{"formula": "B2 VRu", "sg": "Pm-3m", "xc": "WC", "density of states within about 0.2 eV of the Fermi level [states/eV per atom]": 1.471, "mean Fermi velocity [10⁵ m/s]": 3.284}
{"formula": "stishovite (silicon(IV) oxide)", "sg": "P42/mnm", "case": "at 9 GPa", "xc": "GGA-PBE", "volume [Å³/atom]": 8, "measured": "SiO2 (P42/mnm) at ambient pressure: volume 7.75 Å³/atom (diffraction)"}
{"formula": "TiSi5N8", "sg": "I-4", "xc": "GGA-PBEsol", "formation energy [eV/atom]": -1.2}
{"formula": "BaSrTi2O6 (BST 50/50)", "sg": "Pmm2", "case": "+2.4% uniaxial strain along [001], other dimensions held", "xc": "GGA-PBEsol", "mean electron effective mass [m_e]": 0.70}
{"formula": "In2GaN3", "sg": "P3m1", "xc": "PET-MAD-S 1.6 (machine-learned potential)", "volume [Å³/atom]": 14}
{"formula": "Ga2AlAs3", "sg": "Cm", "xc": "HSE06@PBE", "theoretical band gap [eV]": 1.6}
{"formula": "TiSi3C3Sn", "sg": "P3m1", "xc": "GGA-PBEsol", "remark": "doubtful: it includes the strain energy of another functional's geometry", "formation energy [eV/atom]": 0.0}
{"formula": "LaY5Al2O12", "sg": "Cm", "case": "+2.25% shear strain between [001] and [010]", "xc": "LDA", "mean electron effective mass [m_e]": 0.49}
{"formula": "CoFePt2Ni4", "sg": "Pmmm", "case": "-0.8% biaxial strain in the (001) plane", "xc": "EAM (force field)", "volume [Å³/atom]": 12}
{"formula": "L12 Au3Cu", "xc": "SevenNet-0 (machine-learned potential)", "volume [Å³/atom]": 17, "measured": "volume 17.07 Å³/atom (diffraction)"}
{"formula": "GeSiO4", "sg": "Imm2", "xc": "r²SCAN", "volume [Å³/atom]": 19}
{"formula": "InGaAl2P4", "sg": "R3m", "xc": "SevenNet-l3i5 (machine-learned potential)", "formation energy [eV/atom]": -0.5}